| formula | space group | system | method | remark | result | experimental value |
|---|---|---|---|---|---|---|
| monoclinic Ca1 La1 Mg1 O6 W1 | No. 8 | - | r2SCAN | - | average DOS within approximately ±0.2 eV of the Fermi level 0.392 states/eV per atom | - |
| h-BN | No. 194 | +3.6% [11$\bar{2}$0]/[0001] shear strain | r2SCAN+rVV10 | doubtful: differences from other cells or methods may come from unequal k-meshes, smearings or other settings; without LO-TO splitting | highest optical phonon frequency at Γ 1371 cm⁻¹ | unstrained BN (hexagonal, P63/mmc): highest zone-centre phonon = 1370 cm⁻¹ (Lorentz oscillator parameters from literature infrared data) |
| Ni2CuGa | P4/mmm | +2.25% shear strain between [110] and [001] | r2SCAN+SOC | doubtful | mean Fermi speed 3.949 10⁵ m/s | - |
| tetragonal Ag1 Al5 Ta2 | No. 123 | - | SevenNet-0 (machine-learned potential) | without LO-TO splitting | highest optical phonon frequency at Γ 295 cm⁻¹ | - |
| wurtzite AlN | P63mc | +1.12% shear strain between [0001] and [11-20] | r2SCAN | - | mean distance to the closest neighbouring atom 1.886 angstrom; minimum first-shell distance around N 1.886 angstrom; maximum distance from N to its first-shell neighbors 1.900 angstrom | - |
| In2Ga3AlP6 | P3m1 | - | LDA | doubtful: it includes the strain energy of another functional's geometry | formation enthalpy -0.33 eV per atom | - |
| ε-InSe | - | (0001) biaxial strain, ε = -1.2% | r2SCAN+D3(BJ) | - | lowest zone-center optical phonon frequency (negative if imaginary) 17.15 cm⁻¹; mean phonon thermal conductivity κ$_{ph}$ at a temperature of 300 K 8.233 W/(m K); 300 K lattice thermal conductivity (LTC) transverse to the c axis 11.67 W/(m K); mean κ$_{lat}$ of the monoisotopic crystal at room temperature 8.413 W/(m K) | unstrained InSe (γ, R3m): thermal conductivity = 1.74 W/(m K) (along c), thermal conductivity = 8.5 W/(m K) (in the basal plane) |
| trigonal C1 Mo1 N5 Nb5 | No. 156 | - | rev-vdW-DF2 | - | average DOS within approximately ±0.4 eV of the Fermi level 0.260 states/eV per atom | - |
| trigonal As2 In3 P1 | No. 156 | - | HSE06 | - | calculated band-gap energy 0.64 eV | As2 In3 P1 (alloy, F-43m): band gap = 0.7 eV (0 K, transmission edge and photoluminescence) |
| orthorhombic Ag2 S2 Si1 Te2 Zn1 | No. 42 | - | r2SCAN | - | formation enthalpy -0.34 eV per atom | - |
| Mo2SiC | Imm2 | - | PET-MAD-S 1.6 (machine-learned potential) | without LO-TO splitting | highest optical phonon frequency at Γ 580 cm⁻¹ | - |
| tetragonal In2 Sb1 Te1 | No. 123 | - | HSE06 | without LO-TO splitting | highest optical phonon frequency at Γ 132 cm⁻¹ | - |
| hexagonal Ge1 Ni2 | No. 194 | (11$\bar{2}$0) biaxial strain, ε = +1% | r2SCAN | - | average DOS within approximately ±0.2 eV of the Fermi level 0.594 states/eV per atom; strain energy per atom 1.749 meV atom⁻¹; direction-averaged in-plane stress σ$_{ip}$ (positive for tension) 2.178 GPa | - |
| orthorhombic Al1 Mo5 | No. 65 | - | optPBE-vdW | - | atomic volume 15.8 Å³/atom | - |
| monoclinic ordered AlTe$_{0.75}$S$_{0.25}$ | No. 8 | - | rVV10 | - | atomic volume 29.8 Å³/atom | - |
| tetragonal ordered W$_{0.625}$Mo$_{0.375}$ | No. 115 | - | r2SCAN | doubtful | average DOS within approximately ±0.2 eV of the Fermi level 0.404 states/eV per atom | - |
| rhombohedral F6 Ge4 S1 | No. 146 | - | rVV10 | - | calculated band-gap energy 2.87 eV | - |
| 1T-SiTe2 | P-3m1 | - | LDA | - | calculated band-gap energy 0.00 eV | - |
| MgCdO2 | R3m | - | DD-r2SCANH | - | calculated band-gap energy 2.77 eV | - |
| ZnInAl3 | Cm | - | r2SCAN | - | Debye temperature from elastic constants 170.1 K | - |
| tetragonal Cd1 Se1 Sn4 Te4 | No. 107 | - | PET-OMAD-S (machine-learned potential) | without LO-TO splitting | highest optical phonon frequency at Γ 123 cm⁻¹ | - |
| tetragonal Au1 Ni2 Pt3 | No. 123 | 5 GPa | PBEsol+DMFT | - | max. long-lived d moment (PM state) 0.341 Bohr magnetons; largest unscreened (instantaneous) d-shell local moment 1.058 Bohr magnetons; quasiparticle mass enhancement 1.509 | - |
| monoclinic ordered Al$_{0.5}$In$_{0.5}$P$_{0.25}$As$_{0.75}$ | No. 12 | - | r2SCAN | - | mass density 5.593 g/cc; mean distance to the closest neighbouring atom 2.642 angstrom; unit-cell edge length a 12.83 angstrom; cell parameter along the b axis 3.828 angstrom; lattice parameter c 6.621 angstrom; angle between the a and c axes of the conventional cell 100.0 degrees | - |
| rhombohedral ordered InP$_{0.25}$Sb$_{0.75}$ | No. 160 | -4.5% (0001) biaxial strain, out-of-plane dimension fixed | PET-OMAD-S (machine-learned potential) | - | strain energy per atom 47.37 meV atom⁻¹; direction-averaged in-plane stress σ$_{ip}$ (positive for tension) -5.771 GPa | - |
| trigonal Li2 P2 Rb1 Sc1 | No. 164 | - | HSE03 | - | calculated band-gap energy 1.44 eV | - |
| SrCaNI | P63mc | - | r2SCAN | doubtful | hole eff. mass (directional harmonic avg.) 5.463 mₑ | - |
| cubic Ca1 F6 Ti1 | No. 225 | +2% [110] uniaxial strain, lateral dimensions fixed | PBEsol | - | ε$_s$ 6.8 | - |
| tetragonal Nb1 Ru4 Ti3 | No. 123 | - | HISS | - | average DOS within approximately ±0.2 eV of the Fermi level 0.192 states/eV per atom | - |
| rhombohedral Ac1 Rb1 Se1 Te1 | No. 160 | constrained to the KAcSeTe lattice | r2SCAN | - | calculated band-gap energy 2.36 eV | - |
| rhombohedral F6 Rh1 Y1 | No. 148 | - | WC | - | atomic volume 15.8 Å³/atom | - |
| tetragonal Ag1 In1 Mn1 Zn1 | No. 99 | - | HISS | - | near-E$_F$ spin polarization -5.24 %; highest spin moment of any atom 4.444 Bohr magnetons | - |
| SrGa2Ge2O8 | P-3 | - | HSE06+BSE | - | ground-state direct-exciton binding energy 0.753 eV; lowest bright exciton energy 4.298 eV; refractive index n at 589 nm with electron-hole interaction 1.771 | - |